Calculated properties

WC predicts that a tetragonal Al2AsIn3Sb4(100) slab (I-4m2, tetragonal) (4.5 Å film) has a calculated minimum vertical band gap of 0.730 eV. DD-RSH-CAM gives substitutional scandium on the germanium site (ScGe) (site 1 of 2) in orthorhombic GeSe2 (Fdd2, orthorhombic) (1 in 12) a calculated widest DOS gap near the Fermi level EF of 1.134 eV, a calculated energy gap between occupied and unoccupied states of 0.000 eV and a maximum atom-resolved spin moment of 0.170 μB. When undoped GeSe2 (amorphous) is measured, the optical gap is 2.25 eV. r²SCAN+rVV10 gives Ba substituting for La in LaSbO4 (C2/c) (1 in 8) a total magnetic moment per cell of 1 μB and a maximum atom-resolved spin moment of 0.283 μB. GGA-PBEsol gives tetragonal Fe2P2Sr (I4/mmm, tetragonal) a cell length a of 3.777 Å, a cell parameter along the c axis of 11.05 Å, a ρ_calc of 5.501 g/cc, a mean distance to the closest neighbouring atom of 2.370 Å and a shortest nearest-neighbor distance of 2.173 Å. Measurements on it find a = 3.825, c = 11.612 Å (crystal structure determination). r²SCAN predicts that a tetragonal Al3Fe(001) slab (P42/mnm, tetragonal) (6.3 Å film) has a specific surface energy of 2.27 J/m². GGA-PBEsol gives rhombohedral AuNi3Sb8 (R-3, rhombohedral) a calculated E_gap of 0.00 eV. GGA-PBEsol gives a monoclinic AgAu6In3(100) slab (P21/m, monoclinic) (8.2 Å film) a specific surface energy of 0.73 J/m². HSE predicts that monoclinic CrMnO6Y2 (P21/c, monoclinic) (remark: not the ground state) has a volume of 11.0 Å³/atom. DFT-LDA gives a WC-type HfS(11-20) slab (P-6m2, hexagonal) (10.1 Å film) an electron work function of 3.93 eV. HSEsol gives a rhombohedral CdHgS2(10-10) slab (R-3m, rhombohedral) (5.9 Å film) an IP of 4.92 eV. r²SCAN gives a tetragonal Mo2Ta(110) slab (P4/mmm, tetragonal) (4.5 Å film) a mean distance to the closest neighbouring atom of 2.605 Å, a film thickness (nucleus to nucleus) of 2.162 Å and a shortest nearest-neighbor distance of 2.545 Å. DFT-LDA predicts that neutral antisite strontium on the hafnium sublattice (SrHf) in rhombohedral HfO3Sr (R-3c, rhombohedral) (40-atom cell) has a total magnetic moment per cell of 2 μB and a maximum atom-resolved spin moment of 0.196 μB.